DFT results

Crystal	Space group	Case	observed	Functional	Remark	Result
Ge2Si5C5	Cm, No. 8	-	-	r2SCAN	-	lattice parameter a 15.40 angstrom; lattice parameter b 2.959 angstrom; lattice constant c 10.02 angstrom; theoretical density 3.075 g cm⁻³; ⟨dNN⟩ 1.833 angstrom; angle β between the conventional lattice vectors a and c 125.1 degrees
ordered ZrNCl0.5Br0.5	R3m, No. 160	-	-	SevenNet-l3i5+D3(BJ) (machine-learned potential)	-	ΔEf -1.85 eV/atom
AlBi2TiO6	R-3, No. 148	(11-20) facet, d_slab = 5.5 Å	-	PBEsol	-	E_vac − E_VBM 3.59 eV
Ca3BAsO3	P63/mmc, No. 194	neutral calcium vacancy defect (6-fold site), 48-atom cell, chemical potentials of the pure elements	-	MACE-MPA-0 (machine-learned potential)	-	energy of formation 2.10 eV
La2Mg17	R-3m	Lu substituting for La, 1 in 4	-	rev-vdW-DF2	-	density of states N(E) averaged over approximately EF ± 0.4 eV 0.397 states/eV per atom
ordered W0.5Mo0.5SSe	-	chlorine substituting for selenium in a sheet, 25% Cl-doped, at an in-plane biaxial strain of +2.25%	-	PBEsol	-	vertical distance between the top and bottom atoms 3.264 angstrom; doped-site bond distance d_avg, averaged over the 3 nearest neighbours 2.495 angstrom; change in the in-plane area per atom 0.000 %
ordered ZrGe0.5Si0.5S	P-4m2, No. 115	neutral germanium vacancy defect, 24-atom host supercell	-	PBEsol	-	average outward displacement of the defect's nearest neighbors -0.031 angstrom; displacement d_max of the most displaced host atom 0.083 angstrom
CsCl-type NiAl	-	-	volume = 11.96 Å³/atom (diffraction)	PBE	-	volume 12.1 Å^3/atom
Na2SeO4 (sodium selenate)	Fddd, No. 70	(010) facet, d_slab = 12.9 Å	-	PBE	-	CBM depth below vacuum 3.91 eV
ZrNa4CO6	C2, No. 5	(100) facet, d_slab = 4.7 Å	-	PBE0@PBE	-	calculated VBM–CBM gap 4.64 eV
Sn3HfS2Se6	P3m1, No. 156	phosphorus substituting for selenium (site 3 of 6), substitution level 1/18	-	PBE+D3(BJ)	-	lattice parameter a 3.768 angstrom; lattice constant c 23.53 angstrom; doped-site bond distance d_avg, averaged over the 3 nearest neighbours 2.568 angstrom; relative change in mean atomic volume -1.852 %
VHfS4	P2/m, No. 10	two-dimensional structure, 1L nanosheet	-	PBE	-	density of states N(E) averaged over approximately EF ± 0.2 eV 0.465 states/eV per atom; spin polarisation near the Fermi level 89.80 %; maximum local spin moment 1.000 μ_B
cristobalite-type boron phosphate	-	cadmium substituting for boron, substitution level 1/5	-	vdW-DF-cx	doubtful: it includes the strain energy of another functional's geometry	substitution energy 6.07 eV
HfZrTi2O8	I-4	neutral Cu interstitial, 24-atom cell	-	HSE06	-	calculated maximum gap around the Fermi energy 1.853 eV; calculated ε(lowest unoccupied) − ε(highest occupied) 0.326 eV
ordered Hg0.25Zn0.75S	Cm, No. 8	(010) facet, d_slab = 5.8 Å	-	PBEsol+D3(BJ)	-	CBM depth below vacuum 3.94 eV
Cu2GeTe3 (copper germanium telluride)	Imm2, No. 44	(100) facet, d_slab = 4.3 Å	-	PBEsol	-	surface energy 0.36 J m⁻²